DFT results

crystal, symmetry, case, functional, remark, result, experimental value
triclinic tetrathiafulvalene (C6H4S4), -, at 1 GPa, PET-OMat-S+D3(BJ) (machine-learned potential), without LO-TO splitting, highest phonon wavenumber at q = 0 (without LO–TO splitting) 3175 cm^-1, -
CuAgSbO3, Pc, -, GGA-PBEsol, doubtful, ⟨ε_∞⟩ 7.812; directionally averaged long-wavelength refractive index 2.795, -
cubic NaNbO3, Pm-3m, -, v2-sregTM, doubtful, hole conductivity effective mass (directional harmonic mean) 1.596 mₑ, -
body-centered cubic K, -, -, WC, -, density of states within about 0.2 eV of the Fermi energy 0.741 states/eV per atom; Fermi-surface average of v_F 8.362 10⁵ m/s; polycrystalline shear modulus in the Voigt-Reuss-Hill approximation 1.26 GPa; Young's modulus (Voigt–Reuss–Hill average) 3.37 GPa; stiffness matrix element C11 3.89 GPa; stiffness matrix element C12 3.21 GPa, "shear modulus 1.27 GPa (bcc, 90 K), Young's modulus 3.4 GPa, C11 3.7 GPa (300 K), C12 3.14 GPa (A2, single crystal, 298 K, adiabatic)"
Ti3Pt2NiSi3, Imm2, -, r²SCAN, -, length of lattice vector a 4.071 Å; b-axis lattice constant 12.21 Å; lattice parameter c 5.790 Å; density 7.806 g/cc; average nearest-neighbor distance ⟨d_NN⟩ 2.449 Å, -
monoclinic LiLu2NbO6, P21/c, "+1.6% biaxial strain in the (010) plane, other dimensions held", HSE, -, calculated band gap 5.18 eV, -
hexagonal Zn3Ge, P63/mmc, -, r²SCAN, -, formation energy 0.22 eV/atom, -
rhombohedral RbCN, R3m, -, HSE12, -, calculated minimum direct energy gap 7.763 eV, -
rhombohedral Ti2InN, R-3m, -, HSE, -, θ_D from elastic constants 524.6 K, -
hexagonal SiGe, P-6m2, "+1.5% biaxial strain in the (10-10) plane, other dimensions held", GGA-PBEsol, -, strain energy E_s 5.929 meV/atom; mean in-plane normal stress in the tension-positive convention 2.876 GPa, -
orthorhombic YGaS3, Pnma, -, r²SCAN, -, hole conductivity effective mass (directional harmonic mean) 0.581 mₑ, -
cubic HgCu7, Fm-3m, -, HSE, -, density of states within about 0.2 eV of the Fermi energy 0.231 states/eV per atom, -
tetragonal CrCo2Ge, P4/mmm, -, GGA-PBEsol, -, length of lattice vector a 3.928 Å; lattice parameter c 2.970 Å; density 8.789 g/cc; average nearest-neighbor distance ⟨d_NN⟩ 2.462 Å; shortest center-to-vertex distance in the Co coordination polyhedron 2.462 Å; longest Co–X distance (X = first-shell neighbor) 2.970 Å, -
monoclinic Hf2Ti2SnS10, C2/m, +2.4% biaxial strain in the (100) plane, PET-MAD-S 1.6+D3(BJ) (machine-learned potential), -, strain energy E_s 6.726 meV/atom; mean in-plane normal stress in the tension-positive convention 2.000 GPa, -
chrysene (C18H12), -, -, HSE06+D3, -, electron effective mass m* 1.26 mₑ, -
hexagonal SnGe, P63mc, -, GGA-PBEsol, -, cell volume per atom 28.5 Å^3/atom, -
cubic TaCo2, Fd-3m, -, LDA, -, magnetic moment per atom 0.12 μB/atom, -
orthorhombic Mn2FePd6, Fmmm, -, EV93, not the ground state, density of states within about 0.2 eV of the Fermi energy 0.673 states/eV per atom; spin polarization near E_F -45.91 %; largest local magnetic moment (spin contribution) 3.801 μB, -
orthorhombic CF4, Cmc21, at 3 GPa, PBEsol+D3, -, electron effective mass m* 1.47 mₑ, -
L10 MnGa, -, -, GGA-PBEsol, not the ground state, cell volume per atom 12.7 Å^3/atom, -
tetragonal NbRu2Fe, P4/mmm, -, HSE, doubtful: it includes the strain energy of another functional's geometry, formation energy -0.38 eV/atom, -
tetragonal CaAu4In2, I4/mmm, -, HSE, -, formation energy -0.44 eV/atom, -
BaAl4Se7, C2/c, -, GGA-PBEsol, -, cell volume per atom 28.4 Å^3/atom, "BaAl4Se7 (Pc): volume 25.32 Å³/atom (93 K, diffraction)"
Sr5Ag, P4/mmm, +1% biaxial strain in the (100) plane, PET-MAD-S 1.6 (machine-learned potential), -, cell volume per atom 47.2 Å^3/atom, -